compound & symmetry & case & theory & remark & magnetic moment [Bohr magnetons per atom] & experiment \\
\hline
MnKP & P4/nmm, #129 & - & PBE & not the ground state & 0.55 & - \\
D03 Fe3Ga & Fm-3m & - & AM05 & - & 1.48 & - \\
CoTl₅F₈ & R3̄m, #166 & - & r2SCAN & - & 0.00 & - \\
ReVS₄ & P6̄m2, #187 & lattice parameters set to MoReS₄ values & r2SCAN+rVV10 & - & 0.25 & - \\
Co₂Fe₂Mn & Fmmm, #69 & biaxially strained by -3% in the (001) plane & r2SCAN & - & 2.08 & - \\
antiperovskite Fe3RhN & Pm-3m & -0.5% biaxial strain in the (001) plane & HSEsol & - & 2.00 & unstrained Fe3RhN (Pm-3m): net moment 1.66 μB/atom (from the saturation magnetisation) \\
VHf & P6̄m2, #187 & - & rVV10 & - & 0.55 & - \\
InMo₄Se₈ & F4̄3m, #216 & - & PBE & - & 0.00 & - \\
TiMnO₂Br₂ & Pmm2, #25 & uniaxial [100] strain of +2% & rev-vdW-DF2 & - & 0.83 & - \\
AlFeSr₂O₅ & Ima2, #46 & - & PBE+U & - & 0.00 & - \\
Ni₁₁Fe₄Mn & Cm, #8 & biaxially strained by +2.4% in the (010) plane & PBE & - & 1.33 & - \\
Heusler MnPd2Ge & Fm-3m & +1.5% biaxial strain in the (001) plane & WC & - & 1.01 & unstrained MnPd2Ge (Fm-3m): saturation moment per atom 0.8 μB \\
Pb₂NiWO₆ (lead nickel tungstate) & Fm3̄m, #225 & +2% [001] uniaxial strain, lateral dimensions fixed & PBEsol & - & 0.20 & - \\
Ni & Fm-3m & - & revPBE & - & 0.67 & saturation moment per atom 0.6 μB (fcc) \\
HfNbVTiO8 & Pmmm & - & PBE & - & 0.15 & - \\
half-Heusler BiNiGd & - & - & r2SCAN & - & 2.33 & - \\
Nb5Mn5Si6 & P31m & at 6 GPa & PBE & - & 0.51 & - \\
CoMoTi₂ & P4/mmm, #123 & - & PBE & doubtful & 0.07 & - \\
Fe₅Sc & P6/mmm, #191 & - & LDA & - & 1.37 & - \\
MnPS3 & - & sheet & PBEsol & not the ground state & 0.95 & - \\
MnCsSe₂O₈ & C2, #5 & - & PBE+U & - & 0.00 & - \\
Pd₃Fe₂Mn & Pmmm, #47 & lattice parameters set to MnFe₂Ni₃ values & PBE & - & 1.19 & - \\
RuKCsF₆ & F4̄3m, #216 & - & PBE & - & 0.22 & - \\
VMoO5 & - & sheet, -1% uniaxial strain in its plane, at right angles to a shortest lattice vector & r2SCAN & doubtful & 0.14 & - \\
xifengite (Fe₅Si₃) & - & biaxially strained by -2.4% in the (0001) plane & PBEsol & - & 0.81 & unstrained Fe5Si3 (D8_8 (Mn5Si3 type), P63/mcm): saturation moment per atom 0.606 μB (0 K) \\
IrCo₂Mn₃Ge₆ & Cmmm, #65 & - & r2SCAN & - & 0.51 & - \\
Heusler InCo₂Fe & Fm3̄m, #225 & - & r2SCAN & - & 1.37 & - \\
Ba2LaRuO6 & R-3 & - & PBEsol & - & 0.30 & - \\
ordered MnSn₁.₅Ge₀.₅ & I4₁/amd, #141 & - & PBE & - & 1.16 & - \\
PtFe₂Ru & P4/mmm, #123 & - & SCAN & not the ground state & 1.95 & - \\
hexagonal manganese antimonide & - & - & r2SCAN+rVV10 & - & 1.75 & saturation moment per atom 1.75 μB \\
γ′-NiFe₃N & - & uniaxial [110] strain of -0.75% & BLYP & - & 1.55 & unstrained NiFe3N (Pm-3m): saturation moment per atom 1.44 μB \\